Simulation summary

According to PBE+D4, the (11-20) ordered Ga0.5Al0.5As surface (P3m1) (film thickness 6.0 Å) has a valence band maximum below the vacuum level of 5.36 eV.

According to HSE06, the (10-10) wurtzite InSb surface (P63mc) (film thickness 12.0 Å) has a valence band maximum below the vacuum level of 4.88 eV. Experiment gives InSb (F-43m) an ionisation energy of 4.8 eV (photoemission threshold).

At the PBE+D3(BJ) level, a two-dimensional crystal of InTe (P63/mmc) (layer count 2) shows a valence band maximum below the vacuum level of 5.06 eV.

According to HSE03, the (11-20) ordered InP0.5As0.5 surface (P3m1) (film thickness 4.3 Å) has a valence band maximum below the vacuum level of 5.76 eV.

According to LDA, a two-dimensional crystal of MoAsF (R3m) (layer count 2) (remark: doubtful) has a valence band maximum below the vacuum level of 6.04 eV.

According to PBEsol, the (0 0 1) orthorhombic InS surface (film thickness 5.9 Å) has a valence band maximum below the vacuum level of 5.51 eV.

According to LDA, the (1 1 0) SnS2 surface (I-42d) (film thickness 9.5 Å) has a valence band maximum below the vacuum level of 6.40 eV. In experiments on SnS2 (P-3m1), the ionisation energy is 6.44 eV (single crystal, 300 K, slight surface contamination, possible band bending, XPS).

According to HSE06@PBE, a thin (10-10)-oriented layer of GaAs (thickness ~10 Å, N replacing the outermost As atoms) has a valence band maximum below the vacuum level of 5.18 eV.

At the PBE level, the (0 1 0) ordered Zr0.5Ti0.5S2 surface (P21/m) (film thickness 5.6 Å) shows a valence band maximum below the vacuum level of 6.15 eV.

According to PBEsol, the (0 0 1) alpha-PbF2 surface (Pnma) (film thickness 11.5 Å) has a valence band maximum below the vacuum level of 6.33 eV.

According to PBEsol, the (11-20) Pb3C2Ge surface (P3m1) (film thickness 5.9 Å) has a valence band maximum below the vacuum level of 4.11 eV.

At the LDA level, a two-dimensional crystal of PbTiCl6 (R3) (layer count 2) (remark: doubtful) shows a valence band maximum below the vacuum level of 7.83 eV.

At the HSE06@PBE level, a two-dimensional crystal of ordered GeS0.5Se0.5 (Pmc21) (layer count 2) (remark: doubtful) shows a valence band maximum below the vacuum level of 4.88 eV. When GeS0.5Se0.5 (alloy, Pnma) is measured, the ionisation energy is 5.6 eV (XPS).

At the PBE level, the (11-20) surface of AuSbTe2 (R3m) (4.1 Å film) shows a valence band maximum below the vacuum level of 3.98 eV.

According to r²SCAN+D3(BJ), a two-dimensional crystal of rhombohedral InSe (layer number N = 1) has a valence band maximum below the vacuum level of 6.24 eV.

At the HSE06@PBE level, a sheet of SnMgO2 (Aem2) (1 layer) shows a valence band maximum below the vacuum level of 5.76 eV.